We ran PET-OMAD-S (machine-learned potential) on triclinic Cu2Ga2SSe2Te (No. 1) and found that its lowest zone-centre optic mode frequency (negative when imaginary) is 55.59 cm-1.

When rhombohedral B2InN5Sc2 (No. 160) (at 1.5 GPa) is calculated with MACE-MPA-0 (machine-learned potential), the atomic volume is 12 Å³ per atom.

When La4In2O (I4/mmm) is calculated with PBEsol, the elastic stiffness c33 is 67.13 GPa, the elastic stiffness c44 is 7.53 GPa, the νH is 0.360, the vL (polycrystal) is 3.484 km s⁻¹, the speed of sound (shear waves, polycrystal) is 1.631 km s⁻¹ and the Debye characteristic temperature from elastic data is 178.5 K.

We ran r2SCAN on rhombohedral Ca2NiO6Pt (No. 148) and found that its theoretical min. direct gap is 0.501 eV.

When monoclinic HgMg2SeTe3Zn (No. 6) is calculated with PET-OMat-S (machine-learned potential), the energy relative to the Pmm2 ordering is -19.72 meV/atom.

We ran revPBE0 on trigonal In6S3Se2Te (No. 156) and found that its theoretical min. direct gap is 1.387 eV.

We ran HSE06 on tetragonal Cu2GeSb2Sc2Si (No. 115) and found that its atomic volume is 18 Å³ per atom.

We ran HSE06 on rhombohedral B2O6PbZr (No. 148) (at 12 GPa) and found that its atomic volume is 11 Å³ per atom.

We ran HSE06 on KAgMnCl6 (P312) (remark: doubtful) and found that its harmonic average of the effective mass of holes over crystal directions is 3.512 m₀.

When orthorhombic C14H9I (No. 62) is calculated with PET-OMAD-S+D3(BJ) (machine-learned potential), the lowest zone-centre optic mode frequency (negative when imaginary) is 17.99 cm-1.

When Sc2Ge2O7 (P43212) is calculated with vdW-DF-cx (remark: doubtful: it includes the strain energy of another functional's geometry), the heat of formation is -2.6 eV atom⁻¹.

We ran PET-OMat-S (machine-learned potential) on trigonal AlGa7N4P4 (No. 156) and found that its K0 is 98 GPa.

We ran EAM (force field) on rhombohedral Co2Fe5Pt (No. 160) and found that its atomic volume is 11 Å³ per atom.

We ran PBEsol on trigonal CdCrIO6 (No. 163) ((0001)-layered antiferromagnetic order) (remark: doubtful: differences from other cells or methods may come from unequal k-meshes, smearings or other settings) and found that its largest atomic spin magnetic moment is 2.137 μ_B.

We ran vdW-DF-C09 on tetragonal Ag2BaCuF8 (No. 82) (remark: doubtful: the run may have ended in a false, metastable or unconverged electronic or spin state) and found that its magnetic moment per atom is 0.0 μB per atom.

We ran PET-OMat-S (machine-learned potential) on Ag2CuSn9 (C2/m) (remark: without LO-TO splitting) and found that its top zone-centre optical mode is 150 cm-1.

When tetragonal CuGe2LuNi (No. 119) is calculated with SCAN+rVV10, the atomic volume is 15 Å³ per atom.

When triclinic C5H9NO3S (No. 1) (at 3 GPa) is calculated with DD-r²SCANH, the theoretical energy gap is 7.2 eV.

We ran r2SCAN on orthorhombic Al4CoIrNi2 (No. 38) and found that its magnetic moment per atom is 0.1 μB per atom.

We ran r2SCAN on trigonal CoIn3Pt2 (No. 164) and found that its electronic DOS in a window of about ±0.2 eV centered on the Fermi energy is 0.308 states/eV per atom, its spin polarisation near the Fermi level is -10.40 % and its largest atomic spin magnetic moment is 1.781 μ_B.

When PbGe3 (P-4m2) is calculated with LDA, the K0 is 55 GPa.

We ran PBEsol on rhombohedral C3In4 (No. 166) and found that its atomic volume is 17 Å³ per atom.

We ran HSE06 on orthorhombic Au2BiCs4P (No. 38) (remark: doubtful: two programs disagree under PBEsol) and found that its average Au-site bond length (first coordination sphere) is 2.369 Å.

We ran HISS on monoclinic Mg2SiSnSr2 (No. 11) (constrained to the Sr2Mg2SiGe lattice) and found that its electronic DOS in a window of about ±0.4 eV centered on the Fermi energy is 0.061 states/eV per atom.

We ran PBEsol on tetragonal CrMoV2 (No. 123) and found that its electronic DOS in a window of about ±0.2 eV centered on the Fermi energy is 0.820 states/eV per atom, its average vF is 5.232 10⁵ m/s, its polycrystalline shear modulus in the Voigt-Reuss-Hill approximation is 73.00 GPa, its Young's modulus (Voigt–Reuss–Hill average) is 198.7 GPa, its elastic stiffness c11 is 331.0 GPa and its elastic stiffness c12 is 228.5 GPa.

When monoclinic C3Ge3Si4 (No. 8) (at 8 GPa) is calculated with HSE06 (remark: doubtful: the cell's symmetry or starting geometry may have kept it from a lower structure), the electronic DOS in a window of about ±0.2 eV centered on the Fermi energy is 0.105 states/eV per atom.

We ran r2SCAN on Sc2AlNbO7 (C2/m) (C2/m order with 0% unlike pairs) and found that its atomic volume is 13 Å³ per atom.

When ReNi4 (I4/m) is calculated with rMS-RPBEl, the heat of formation is 0.0 eV atom⁻¹.

We ran PBEsol on Ni2Cu4Al (R3m) (-1.6% biaxial strain in the (0001) plane) and found that its lattice parameter a is 2.520 Å, its cell length c is 42.79 Å, its density ρ is 8.440 g/cm3, its average nearest-neighbor distance is 2.482 Å, its shortest Al nearest-neighbour distance is 2.433 Å and its first-shell Al bond distance (max.) is 2.569 Å.

We ran LDA on tetragonal AgIn2NaSe4 (No. 121) (remark: doubtful: the gap is so narrow that the bands may be inverted) and found that its electron effective mass m* is 0.07 m₀.

We ran PET-MAD-S 1.6 (machine-learned potential) on orthorhombic O2Si (No. 74) and found that its atomic volume is 11 Å³ per atom. Measurements on O2Si (P3221) find a volume of 12.56 Å³/atom (298 K, diffraction).

When rhombohedral GaMn4Si3 (No. 146) is calculated with PBEsol+DMFT, the largest lasting magnetic moment of any d shell in the paramagnetic regime is 1.264 μ_B, the largest instantaneous d-shell magnetic moment is 2.263 μ_B and the quasiparticle mass renormalisation is 2.634.